SnFeRuZr (F-43m)
functional: PBEsol
remark: without LO-TO splitting
highest zone-center phonon: 225 cm⁻¹

AgIn3Sb2Te2 (P-4m2), +3% biaxial strain in the (001) plane, other dimensions held
functional: r²SCAN
remark: without LO-TO splitting
highest zone-center phonon: 167 cm⁻¹

BiLu2AsO8 (C2), biaxially strained by +2.4% in the (001) plane, cell otherwise fixed
functional: PBEsol
remark: without LO-TO splitting
highest zone-center phonon: 720 cm⁻¹

In2O3 (diindium trioxide) (Pbcn), uniaxially strained by -1.5% along [010]
functional: r²SCAN
remark: without LO-TO splitting
highest zone-center phonon: 622 cm⁻¹
observed: unstrained In2O3 (cubic bixbyite, Ia-3): highest zone-centre phonon 636.2 cm⁻¹ (single crystal, 10 K, Raman spectroscopy)

Hg3Te2Cl2 (I213)
functional: r²SCAN
remark: without LO-TO splitting
highest zone-center phonon: 184 cm⁻¹

Cu2Mo (I4/mmm)
functional: HSEsol
remark: without LO-TO splitting
highest zone-center phonon: 234 cm⁻¹

PtCuRu2O8 (Immm), biaxially strained by -1.5% in the (100) plane, cell otherwise fixed
functional: PET-OMat-S (machine-learned potential)
remark: without LO-TO splitting
highest zone-center phonon: 742 cm⁻¹

BaPt2Zn2 (I4/mmm), at 3 GPa
functional: HSE06
remark: without LO-TO splitting
highest zone-center phonon: 176 cm⁻¹